First-principles data

Cs2PdPt2S4 in Cmcm
functional: r2SCAN+rVV10
calculated density: 6.30 g/cm3
decomposition energy (negative if stable): -5 meV/atom
cohesive energy of the solid: 4.28 eV atom⁻¹

L10 MnNi in P4/mmm
functional: DFT-PBE
E_f: -0.15 eV atom⁻¹

EuOs2P2 in I4/mmm
functional: DFT-r2SCAN
calculated density: 11.18 g/cm3
cohesive energy of the solid: 5.83 eV atom⁻¹
DOS at the Fermi level: 0.47 per eV per atom

ReO3F in Cmc21
functional: r2SCAN+rVV10
total magnetic moment per atom: 0.00 μ_B/atom

cation-initiated Ga4As3Sb on germanium strained by +1%
functional: our DFT code (LDA)
remark: positive if it keeps its carrier in the second material
valence band offset (VBO): 0.444 eV
conduction band offset (CBO): -0.170 eV

GaAs, doped with 10^18.45 cm⁻³ Be, grown at 600 °C with anion share 0.52
functional: VASP (PBEsol with hybrid band edges)
remark: in holes, at the solubility limit
log10 doping limit (cm⁻³): 19.57

AlH3 in Fd-3m
functional: DFT-HSE06
theoretical smallest direct band-gap energy E_g,dir: 4.56 eV
experimental value: AlH3 (R-3c): optical gap = 3.72 eV (powder, UV-vis diffuse reflectance absorption edge)

Ag3I2Cl in Cmcm
functional: r2SCAN+rVV10
calculated density: 6.54 g/cm3
decomposition energy (negative if stable): 21 meV/atom
cohesive energy of the solid: 2.67 eV atom⁻¹

KSrYF6 in P-6
functional: DFT-r2SCAN
total magnetic moment per atom: 0.00 μ_B/atom

Cl–Si–Si–Cl surface dimer
functional: VASP (PBE, initial state)
Si 2p core-level shift of the left atom: 0.58 eV
Si 2p core-level shift of the right atom: 0.58 eV

MgAl2SiO6 in R3
functional: DFT-r2SCAN
E_f: -3.09 eV atom⁻¹

La3Lu in Pm-3m
functional: DFT-PBE
atomic volume: 35.0 Å3/atom

BaTa2O3(AsO4)2 in R-3c
functional: DFT-PBEsol
total magnetic moment per atom: 0.00 μ_B/atom

Na2HfCl6 in P21/c, S substitutional on Cl
functional: the study of a defect (r2SCAN+rVV10, against HSE06's band edges)
formation energy of the defect with the Fermi level at mid-gap, under growth conditions that favour it: 1.31 eV

Cs3Re3S4I4 in Fm-3m
functional: r2SCAN+rVV10
calculated density: 5.37 g/cm3
decomposition energy (negative if stable): -23 meV/atom
cohesive energy of the solid: 4.32 eV atom⁻¹

Si: silicon with 1 C and 1 P added, and 3 Si removed, in charge state +1, structure 9a2a79
functional: our DFT code (PBEsol)
energy relative to the initial configuration: -0.32 eV